{"formula": "titanium monoxide (TiO)", "sg": "P-62m", "xc": "DFT-HSE06", "N(E) within ~0.2 eV of EF [states/eV per atom]": 0.060}
{"formula": "CoZr2Ge", "sg": "P21/m", "xc": "HSEsol", "N(E) within ~0.2 eV of EF [states/eV per atom]": 0.748}
{"formula": "FeNb3", "sg": "Fm-3m", "xc": "DFT-HSE06", "remark": "doubtful: a missing or small moment may come from starting with too little spin, or none", "N(E) within ~0.2 eV of EF [states/eV per atom]": 0.685, "average Fermi velocity [10⁵ m/s]": 4.582}
{"formula": "InAuZr", "sg": "P63mc", "xc": "DFT-HSE06", "N(E) within ~0.2 eV of EF [states/eV per atom]": 0.213}
{"formula": "MnVF6", "sg": "R-3", "xc": "DFT-PBEsol", "remark": "not the ground state", "N(E) within ~0.2 eV of EF [states/eV per atom]": 0.994, "spin polarization near EF [%]": -81.42, "Hill-averaged shear modulus GH [GPa]": 19.68, "VRH Young's modulus [GPa]": 39.28, "second-order elastic constant C11 [GPa]": 34.81, "second-order elastic constant C12 [GPa]": -13.80}
{"formula": "cobalt phosphoselenide (CoPSe)", "sg": "Pmn21", "xc": "PBEsol+SOC", "N(E) within ~0.2 eV of EF [states/eV per atom]": 0.113}
{"formula": "CuFr2F5", "sg": "P4/mmm", "xc": "MVS", "N(E) within ~0.2 eV of EF [states/eV per atom]": 0.493, "spin polarization near EF [%]": 37.31, "largest on-site spin moment [Bohr magnetons]": 1.086}
{"formula": "CuCo3NbTa", "sg": "R3m", "xc": "DFT-PBEsol", "N(E) within ~0.2 eV of EF [states/eV per atom]": 1.191}
{"formula": "InAlPBi", "sg": "Pmc21", "xc": "DFT-r2SCAN", "N(E) within ~0.2 eV of EF [states/eV per atom]": 0.022}
{"formula": "AgPdRhTi", "sg": "Pmmm", "xc": "TPSS", "N(E) within ~0.2 eV of EF [states/eV per atom]": 0.342, "average Fermi velocity [10⁵ m/s]": 2.860}
{"formula": "WNbSSe3", "sg": "P3m1", "case": "-1.6% isotropic strain within the (0001) plane", "xc": "r²SCAN+rVV10", "N(E) within ~0.2 eV of EF [states/eV per atom]": 0.490}
{"formula": "AlIn3Se6", "sg": "R3", "case": "-0.75% isotropic strain within the (0001) plane", "xc": "DFT-PBEsol", "N(E) within ~0.2 eV of EF [states/eV per atom]": 0.109, "energy difference ΔE with respect to the unstrained lattice [meV atom⁻¹]": 1.119, "average in-plane stress (tensile positive) [GPa]": -1.002}
{"formula": "NiIr2W", "sg": "I4/mmm", "xc": "DFT-HSE06", "N(E) within ~0.2 eV of EF [states/eV per atom]": 0.540, "average Fermi velocity [10⁵ m/s]": 4.957}
{"formula": "WTaSe2Te2", "sg": "P3m1", "case": "+1% isotropic strain within the (0001) plane", "xc": "DFT (LDA)", "N(E) within ~0.2 eV of EF [states/eV per atom]": 0.513}
{"formula": "PdRhBa2", "sg": "R3m", "case": "[1-100] axis strained by +2.25%, remaining dimensions unchanged", "xc": "optB88-vdW", "N(E) within ~0.2 eV of EF [states/eV per atom]": 0.710, "average Fermi velocity [10⁵ m/s]": 2.476}
{"formula": "Cu2PdCoN", "sg": "P4/mmm", "xc": "DFT-PBEsol", "remark": "doubtful", "N(E) within ~0.2 eV of EF [states/eV per atom]": 0.696}
{"formula": "cubic perovskite strontium ferrate(IV)", "sg": "Pm-3m", "case": "+4.5% uniaxial strain parallel to [001]", "xc": "WC", "N(E) within ~0.2 eV of EF [states/eV per atom]": 0.230, "spin polarization near EF [%]": -28.49, "largest on-site spin moment [Bohr magnetons]": 2.782, "measured": "unstrained SrFeO3 (cubic perovskite, Pm-3m): ordered moment = 2.96 μB (single crystal, for Fe, 2 K, single-crystal neutron diffraction)"}
{"formula": "Pt4Si3Ge", "sg": "Pm", "case": "[001] axis strained by -3%, remaining dimensions unchanged", "xc": "vdW-DF-cx", "N(E) within ~0.2 eV of EF [states/eV per atom]": 0.234}
{"formula": "VCr2", "sg": "Fd-3m", "xc": "HSEsol", "N(E) within ~0.2 eV of EF [states/eV per atom]": 0.706}
{"formula": "Al2B", "sg": "R-3m", "xc": "r²SCAN+D3(BJ)", "N(E) within ~0.2 eV of EF [states/eV per atom]": 0.253, "isotropically averaged Drude plasma energy [eV]": 9.657, "in-plane Drude plasma frequency [eV]": 9.799, "Drude plasma energy ħω_p along the c axis [eV]": 9.367, "ρ0λ averaged over transport directions [10⁻¹⁶ Ω m²]": 7.051, "ρ0λ within the basal plane [10⁻¹⁶ Ω m²]": 6.907}
{"formula": "Ba2LaZrO6", "sg": "C2/m", "case": "-2.4% uniaxial strain along [010], other dimensions held", "xc": "TPSS", "N(E) within ~0.2 eV of EF [states/eV per atom]": 0.989}
{"formula": "aluminum diboride (AlB2)", "sg": "P6/mmm", "case": "+2.4% uniaxial strain parallel to [11-20]", "xc": "DFT (LDA)", "N(E) within ~0.2 eV of EF [states/eV per atom]": 0.122, "energy difference ΔE with respect to the unstrained lattice [meV atom⁻¹]": 8.138, "longitudinal stress in uniaxial tension (+) or compression (−) [GPa]": 12.71}
{"formula": "Ba2Bi3", "sg": "Immm", "case": "+1% biaxial strain in the (001) plane", "xc": "DFT-HSE06", "N(E) within ~0.2 eV of EF [states/eV per atom]": 0.367, "energy difference ΔE with respect to the unstrained lattice [meV atom⁻¹]": 2.134, "average in-plane stress (tensile positive) [GPa]": 0.836}
{"formula": "GaLuCaSi", "sg": "Amm2", "case": "in the CaLaGaSi lattice", "xc": "mBEEF", "N(E) within ~0.2 eV of EF [states/eV per atom]": 0.593}